Task: estimate the optB88-vdW result for MnNi5 in P2/m.
Answer: magnetization M 0.99 μ_B/atom

As measured, YCo4Ga (alloy, P6/mmm) has a saturation moment per atom of 0.7167 μB (4 K, magnetisation to 9 T).
Q: What does r2SCAN meta-GGA give for YCo4Ga in F-43m?
A: The magnetization M is 1.09 μ_B/atom.

Task: estimate the MS0 result for FrRuF6 in R-3m.
Answer: magnetization M 0.38 μ_B/atom

Q: What does HSE06 hybrid DFT give for InNiF6 in R-3 (remark: doubtful: the run may have ended in a false, metastable or unconverged electronic or spin state)?
A: The magnetization M is 0.12 μ_B/atom.